WMoS2Se2 [P-6m2] by PBE+D3(BJ) (remark: without LO-TO splitting) → ω_max(Γ) 456 cm^-1
BaCoHfO4 [I4mm] by PET-OMat-S (machine-learned potential) (remark: without LO-TO splitting) → ω_max(Γ) 590 cm^-1
Ba2Ag2CTe [P-6m2] by PET-OMat-S (machine-learned potential) (remark: without LO-TO splitting) → ω_max(Γ) 180 cm^-1
RuNiAl2 [P4/mmm], [100] axis strained uniaxially by -0.5% by PET-OMat-S (machine-learned potential) (remark: without LO-TO splitting) → ω_max(Γ) 378 cm^-1
Sb2Te3 [R-3m] by LDA (remark: without LO-TO splitting) → ω_max(Γ) 167 cm^-1 [observed: highest zone-centre phonon 165.3 cm⁻¹ (rhombohedral layered tetradymite type, single crystal, 300 K, Raman spectroscopy)]
Mn5CuSe6 [R-3] by MACE-MPA-0 (machine-learned potential) (remark: not the ground state; without LO-TO splitting) → ω_max(Γ) 177 cm^-1
Cd2HgS3 [Imm2] by PBE (remark: without LO-TO splitting) → ω_max(Γ) 283 cm^-1
Li2ReMoO6 [R-3] by MACE-MPA-0 (machine-learned potential) (remark: without LO-TO splitting) → ω_max(Γ) 672 cm^-1
La3Ru4Fe4B6 [Fmm2] by PET-OMat-S (machine-learned potential) (remark: without LO-TO splitting) → ω_max(Γ) 618 cm^-1
RhPtCd4 [I4/mmm] by PBE (remark: without LO-TO splitting) → ω_max(Γ) 204 cm^-1
GeSiO3 [Amm2] by PET-OMat-S (machine-learned potential) (remark: without LO-TO splitting) → ω_max(Γ) 902 cm^-1
TiNbRu2 [Fm-3m] by PET-MAD-S 1.6 (machine-learned potential) (remark: without LO-TO splitting) → ω_max(Γ) 247 cm^-1
hexagonal MoP, ε_biax = -2.25% in the (0001) plane, all other strains zero by CHGNet 0.3.0 (machine-learned potential) (remark: without LO-TO splitting) → ω_max(Γ) 316 cm^-1 [observed: unstrained MoP (P-6m2): highest zone-centre phonon 409 cm⁻¹ (single crystal, Raman at room temperature)]
ZnS [P6422] by PET-MAD-S 1.6 (machine-learned potential) (remark: without LO-TO splitting) → ω_max(Γ) 337 cm^-1 [observed: ZnS (F-43m): highest zone-centre phonon 276.9 cm⁻¹ (inelastic neutron scattering at room temperature)]
Sc6Se2Te7 [C2/m] by PET-OMat-S+D3(BJ) (machine-learned potential) (remark: without LO-TO splitting) → ω_max(Γ) 263 cm^-1
Mg2CdZnO4 [P4/mmm] by AM05 (remark: without LO-TO splitting) → ω_max(Γ) 549 cm^-1
collapsed tetragonal LaFe2As2 [I4/mmm] by PBEsol (remark: without LO-TO splitting) → ω_max(Γ) 329 cm^-1
3R-WS2 [R3m] by PET-OMAD-S+D3(BJ) (machine-learned potential) (remark: without LO-TO splitting) → ω_max(Γ) 431 cm^-1 [observed: WS2 (P63/mmc): highest zone-centre phonon 438 cm⁻¹ (at 300 K, by infrared reflectance, on a pressed pellet)]
Tl3IrF6 [Fm-3m] by SevenNet-l3i5 (machine-learned potential) (remark: without LO-TO splitting) → ω_max(Γ) 493 cm^-1
AlCdInO4 [R3m], under an applied pressure of 7.5 GPa by r2SCAN (remark: without LO-TO splitting) → ω_max(Γ) 730 cm^-1
wurtzite BeO [P63mc], ε_biax = +3.6% in the (0001) plane, all other strains zero by PBE (remark: without LO-TO splitting) → ω_max(Γ) 815 cm^-1 [observed: unstrained BeO (bromellite, P63mc): highest zone-centre phonon 1097 cm⁻¹ (Raman)]
YSc2N3 [Cmcm] by MACE-MPA-0 (machine-learned potential) (remark: without LO-TO splitting) → ω_max(Γ) 578 cm^-1
wurtzite InN by r2SCAN (remark: without LO-TO splitting) → ω_max(Γ) 571 cm^-1 [observed: InN (F-43m): highest zone-centre phonon 457 cm⁻¹ (film, Raman scattering)]
MgCdZn2O4 [P3m1] by SevenNet-l3i5 (machine-learned potential) (remark: without LO-TO splitting) → ω_max(Γ) 560 cm^-1
WMoTe4 [Cm] by PBE+D3(BJ) (remark: without LO-TO splitting) → ω_max(Γ) 277 cm^-1
Na2TaNbO6 [R3], +3% equibiaxial strain in (0001) by PBE (remark: without LO-TO splitting) → ω_max(Γ) 880 cm^-1
Na2HCl [R-3m], +3% equibiaxial strain in (0001) by PBEsol (remark: without LO-TO splitting) → ω_max(Γ) 631 cm^-1
YSc2Ga3N6 [P3m1] by PET-OMAD-S (machine-learned potential) (remark: without LO-TO splitting) → ω_max(Γ) 659 cm^-1
BAs [P63/mmc] by LDA (remark: without LO-TO splitting) → ω_max(Γ) 847 cm^-1 [observed: BAs (zinc blende, F-43m): highest zone-centre phonon 698 cm⁻¹ (single crystal, 294 K, Raman spectroscopy)]
ZrTiO4 [Cmmm], +1.6% equibiaxial strain in (100) by PBEsol (remark: without LO-TO splitting) → ω_max(Γ) 763 cm^-1 [observed: unstrained ZrTiO4 (zirconium titanate, Zr/Ti disordered, Pbcn): highest zone-centre phonon 790 cm⁻¹ (powder, Raman spectroscopy)]
Zr3Si3N8 [P-6] by PET-OMat-S+D3(BJ) (machine-learned potential) (remark: without LO-TO splitting) → ω_max(Γ) 943 cm^-1
TaSi [Fm-3m] by MACE-MPA-0 (machine-learned potential) (remark: without LO-TO splitting) → ω_max(Γ) 301 cm^-1